When Cr3Si-type Nb3Sb is calculated with DFT-PBE, the atomic volume is 18.6 A^3/atom. In the lab, it shows a volume of 18.19 Å³/atom (diffraction).

When silicon replacing antimony (Si(Sb)) in GaGe2SbTe5 in #156 (1 of 4 replaced) is calculated with rev-vdW-DF2, the substitution energy E_sub is 0.56 eV.

We ran DFT-PBE on a (110)-oriented slab of HgNi2Si (roughly 8 angstroms thick, using the ordered phase's crystallographic axes, outermost mercury atoms replaced by zinc) (remark: doubtful) and found that its DOS near EF (about ±0.2 eV) is 0.424 states/eV per atom.

When Ga3Al3As3Bi2Sb in Cm is calculated with DFT-PBE, the atomic volume is 27.7 A^3/atom.

When an alpha-quartz O2Si(0001) slab (5.5 Å thick layer) is calculated with non-SCC DFTB (tight binding), the surface formation energy is 1.60 J/m^2. Experiment gives O2Si (quartz, P3121) a mean surface energy of 0.78 J/m² (powder).

When the (010) surface plane of demicheleite-(I) (BiIS) (4.2 Å thick layer) is calculated with PBE0@PBE, the calculated energy band gap is 3.74 eV. As measured, bulk BiIS (Pnma) has an optical gap of 1.64 eV (optical absorption).

When a Co2NiSi6(100) slab in #139 (5.6 Å thick layer) is calculated with DFT-PBE, the DOS near EF (about ±0.2 eV) is 0.480 states/eV per atom.

We ran DFT-PBEsol on a P2W(010) slab in #36 (22.3 Å thick layer) and found that its surface formation energy is 1.71 J/m^2.

When S4SnV in #10 is calculated with MACE-MPA-0 (machine-learned potential) (remark: doubtful: it includes the strain energy of another functional's geometry), the E_form is -0.51 eV atom⁻¹.

We ran DFT-r2SCAN on Al2CdSe4 in #5 and found that its atomic volume is 26.0 A^3/atom. In the lab, Al2CdSe4 (I-4) shows a volume of 25.20 Å³/atom (diffraction).

When a HfNiSn half-Heusler(110) slab (10.8 Å thick layer) is calculated with DFT-r2SCAN, the surface formation energy is 2.11 J/m^2.

When Co2Ge3PdTi3 in #38 is calculated with DFT-PBEsol, the net spin moment is 0.07 μ_B/atom.

We ran DFT-PBE on the (010) surface of SnGe2C3 in Imm2 (5.0 Å film, hydrogen-capped) and found that its E_vac − E_VBM is 4.41 eV.

When a LaPd2Sb2(100) slab in #129 (4.6 Å thick layer) is calculated with AM05, the DOS near EF (about ±0.2 eV) is 0.590 states/eV per atom.

We ran PET-OMAD-S+D3(BJ) (machine-learned potential) on Hf3S5Se in #157 and found that its wavenumber of the lowest-lying optical phonon at the Brillouin zone centre (negative if imaginary) is 65.07 cm⁻¹.

We ran revTPSS on tantalum replacing titanium (Ta(Ti)) in NiSi2Ti in #123 (1 of 8 replaced) and found that its DOS near EF (about ±0.4 eV) is 0.495 states/eV per atom.